Compound & Space group & System & observed & Method & Remark & Result \\
\hline
MoLi$_{7}$ & Fm$\bar{3}$m, #225 & - & - & GGA-PBE & doubtful: the cell isn't fully relaxed & mean atomic volume 17.8 Å³/atom \\
PbFe$_{2}$HfO$_{6}$ & R32, #155 & - & - & r²SCAN & not the ground state & net magnetic moment μ 1.00 μB per atom \\
BaSrNF & R3m, #160 & - & - & PBE+SOC & - & E$_{form}$ -2.04 eV atom⁻¹ \\
zinc-blende BP & F-43m & - & BP (F-43m): smallest direct gap = 4.25 eV (film, photo- and electroreflectance) & HSE & - & computed E$_{g}$^dir 4.346 eV \\
ordered CuIn$_{0.5}$Ga$_{0.5}$O$_{2}$ & P$\bar{3}$m1, #164 & - & - & GGA-PBEsol & - & mean atomic volume 12.3 Å³/atom \\
indium(II) sulfide & F$\bar{4}$3m, #216 & - & - & GGA-PBE & - & electronic DOS in a window of about ±0.2 eV centered on the Fermi energy 0.585 states/eV per atom; average electron speed at the Fermi level 4.601 10⁵ m/s \\
ordered Hf$_{0.5}$Ti$_{0.5}$NbN$_{2}$ & P2/m, #10 & +1.5% biaxial strain in the (001) plane & - & GGA-PBEsol & - & mean atomic volume 10.7 Å³/atom \\
Hf2ZrS5Te & P3m1 & +0.8% biaxial strain in the (0001) plane & - & PBE+D3(BJ) & - & length of lattice vector a 3.669 Å; unit-cell parameter c 17.68 Å; mass per unit volume 5.929 g/cc; mean NN distance 2.584 Å; minimum distance from S to its nearest neighbors 2.510 Å; maximum distance from S to its first-shell neighbors 2.573 Å \\
ordered Ge$_{0.8}$Si$_{0.2}$ & Imma, #74 & -2% biaxial strain in the (010) plane & - & GGA-PBE & - & strain energy 9.288 meV atom⁻¹; average in-plane stress (tensile positive) -3.272 GPa \\
NbTi$_{2}$MoN$_{4}$ & P4/mmm, #123 & - & - & PET-OMat-S (machine-learned potential) & - & mean atomic volume 10.2 Å³/atom \\
ZB gallium monoarsenide & - & - & volume = 22.59 Å³/atom (diffraction) & GGA-PBE & - & mean atomic volume 24.0 Å³/atom \\
ordered Ga$_{0.75}$Al$_{0.25}$Sb & R3m, #160 & - & - & DFT-LDA & doubtful: the gap is so narrow that the bands may be inverted & electron effective mass m* 0.02 mₑ \\
Nb2WCN2 & No. 156 & -1.6% [0001] uniaxial strain & - & GGA-PBE & - & mean atomic volume 10.7 Å³/atom \\
zinc-blende silver monoiodide & - & - & - & PBE+D3(BJ) & - & structural energy difference relative to the P63mc form 11.92 meV atom⁻¹ \\
WCrO$_{6}$ & I4/mmm, #139 & at 7.5 GPa & - & GGA-PBEsol & doubtful & computed E$_{g}$ 0.00 eV \\
PbSiSb$_{2}$ & R3m, #160 & - & - & GGA-PBE & - & electronic DOS in a window of about ±0.2 eV centered on the Fermi energy 0.412 states/eV per atom; average electron speed at the Fermi level 6.369 10⁵ m/s \\
Cs$_{3}$Ca$_{2}$Cl$_{7}$ & I4/mmm, #139 & on the lattice of Rb3Ca2Cl7 & - & mBJ & doubtful & harmonic average of the effective mass of holes over crystal directions 3.073 mₑ \\
Zr$_{2}$PtNi & Amm2, #38 & - & - & GGA-PBE & - & computed E$_{g}$ 0.00 eV \\
Zn$_{2}$Ge & Fm$\bar{3}$m, #225 & - & - & r²SCAN & - & electronic DOS in a window of about ±0.2 eV centered on the Fermi energy 0.177 states/eV per atom; average electron speed at the Fermi level 10.44 10⁵ m/s; modulus of rigidity (Hill average) 21.66 GPa; Young's modulus (Voigt–Reuss–Hill average) 59.22 GPa; elastic constant C$_{11}$ 92.72 GPa; elastic constant C$_{12}$ 64.86 GPa \\
InGa3N3Sb & Pmm2 & +0.8% uniaxial strain along [100] & - & MACE-MPA-0 (machine-learned potential) & - & mean atomic volume 16.1 Å³/atom \\
InGaSe2 & I222 & - & - & PET-MAD-S 1.6 (machine-learned potential) & - & mean atomic volume 26.1 Å³/atom \\
ordered Cd$_{0.5}$Zn$_{0.5}$Se$_{0.25}$S$_{0.25}$Te$_{0.5}$ & P3m1, #156 & - & - & Stillinger-Weber (force field) & without LO-TO splitting & highest Γ-point phonon frequency 410 cm⁻¹ \\
PtPdSi$_{2}$ & P2$_{1}$/m, #11 & - & - & GGA-PBEsol & - & mean atomic volume 14.7 Å³/atom \\
disodium acetylide & I4$_{1}$/acd, #142 & - & volume = 17.13 Å³/atom (diffraction) & GGA-PBE & - & mean atomic volume 18.1 Å³/atom \\